Calculated properties

formula & space group & case & theory & remark & result & experimental value \\
\hline
C$_{6}$Mg$_{2}$Ta$_{5}$ & R$\bar{3}$m & - & r²SCAN & - & total magnetic moment per atom 0.00 μ_B/atom & - \\
Mn$_{2}$O$_{6}$ScTa & R3 & - & r2SCAN+U & - & V/N 11.6 Å³/atom & - \\
RbAu(OH)4 & I222 & - & r2SCAN+rVV10 & - & bulk modulus 37 GPa & - \\
Co$_{3}$NiTe$_{8}$ & P2/m & - & r²SCAN & - & modulus of rigidity 33 GPa; E-modulus 86 GPa & - \\
Nb$_{6}$Se$_{13}$Ti & P2$_{1}$/m & - & r2SCAN+rVV10 & - & V/N 21.6 Å³/atom & - \\
O$_{4}$Sn$_{3}$ & P4$_{2}$/mbc & - & the study of doping limits (r2SCAN+rVV10, against HSE06's band edges) & - & n-type pinning energy below the CBM 0.20 eV & - \\
Mn$_{4}$N$_{5}$Sc & Immm & - & PBEsol & - & V/N 9.0 Å³/atom & - \\
AgGeLiO$_{4}$Zn & Pc & - & HSE06 & - & calculated band gap 2.64 eV & - \\
CdZn2Sn3N6 & Pna21 & - & r2SCAN+rVV10 & - & formation enthalpy -0.07 eV/atom & - \\
Fe7Ga3 & C2/m & - & r²SCAN & - & average energy of a set of vacancies 1.44 eV & - \\
Al$_{3}$CrN$_{12}$Ta$_{3}$Zn$_{5}$ & Pc & - & r²SCAN & - & bulk modulus 170 GPa & - \\
BaY2Pd3 & Cmcm & - & r²SCAN & - & V/N 24.8 Å³/atom & - \\
Ni4Pt4Si8H & Cm & no spin & r²SCAN & - & calculated band gap 0.00 eV & - \\
Ir$_{2}$NiO$_{6}$ (30$\bar{3}$1) & P321 & - & r²SCAN & - & surface energy per unit area 1.81 J/m2 & - \\
InLi$_{4}$S$_{8}$SbZn$_{2}$ & P2 & - & r2SCAN+rVV10 & - & total magnetic moment per atom 0.00 μ_B/atom & - \\
MgCO3 & R32 & - & HSE06 & - & calculated minimum direct band gap 7.13 eV & - \\
SeSiSr$_{4}$Te (001) & Pnma & - & the study of adsorption in HSE06+D4 (starting from r2SCAN+rVV10's structures) & at this coverage & ΔE_H* (HSE06+D4) -0.31 eV & - \\
AlCo$_{2}$Fe & Fm$\bar{3}$m & - & r²SCAN & - & average energy of a set of vacancies 1.89 eV & - \\
Al$_{2}$TiZn & P4/mmm & - & revTPSS & - & formation enthalpy -0.40 eV/atom & Al2TiZn (alloy, Pm-3m): formation enthalpy = -140 kJ/mol (300 K, direct drop calorimetry) \\
La$_{2}$O$_{3}$ & R$\bar{3}$c & - & HSE06 & - & calculated minimum direct band gap 5.49 eV & La2O3 (C-form, Ia-3): optical gap = 5.6 eV (film, onset of strong absorption, UV absorption edge) \\
Pd6SiAs & Pmc21 & (011) surface & r²SCAN & - & surface energy per unit area 1.34 J/m2 & - \\
BFS & P3c1 & - & optB86b-vdW & - & sliding energy barrier 0.13 meV/Å^2; interlayer sliding barrier (at the harder gap if there are two) 0.13 meV/Å^2 & - \\
In2GaAs3 & Cmc21 & - & the study of doping limits (r2SCAN+rVV10, against HSE06's band edges) & - & p-type pinning energy relative to the VBM -0.83 eV; n-type pinning energy below the CBM -0.80 eV & - \\
HfN$_{2}$Th (0001) & R$\bar{3}$m & - & r²SCAN & - & workfunction 3.14 eV & - \\
Ca$_{4}$CdO$_{5}$ & I4/m & - & r²SCAN & - & density 4.31 g/cm3; energy relative to the most stable decomposition products 0 meV atom⁻¹; cohesive energy (E$_{coh}$) 5.20 eV/atom & - \\
PaO$_{2}$(OH)·3H$_{2}$O & P$\bar{1}$ & - & r2SCAN+rVV10 & - & formation enthalpy -1.75 eV/atom & - \\
CuHg$_{6}$Zn$_{8}$CmSe$_{8}$S$_{8}$ & Cm & - & r2SCAN+rVV10 & - & V/N 23.7 Å³/atom & - \\
Na2Ca(O2)2 & Fddd & - & HSE06 & - & V/N 14.6 Å³/atom & - \\
EuF$_{2}$ (111) & Fm$\bar{3}$m & - & the study of adsorption in HSE06+D4 (starting from r2SCAN's structures) & - & ΔE$_{ads}$(CO) at the HSE06-D4 level -0.23 eV & - \\
BaCaFLaO$_{4}$Zn (011) & Fmmm & - & r²SCAN & - & surface energy per unit area 0.90 J/m2 & - \\
N$_{3}$ScW & R3c & - & HSE06 with spin-orbit coupling & - & calculated band gap 2.34 eV & - \\
HoSc$_{3}$Se & Cmcm & - & r²SCAN & 4f moments left out & maximum local magnetic moment 0.20 μB; saturation magnetisation μ_0M_s 0.00 T; magnitude of the spin polarisation of the Fermi-level density of states 19 %; energy of the lowest non-ferromagnetic order relative to the ferromagnetic state 9 meV per magnetic atom & - \\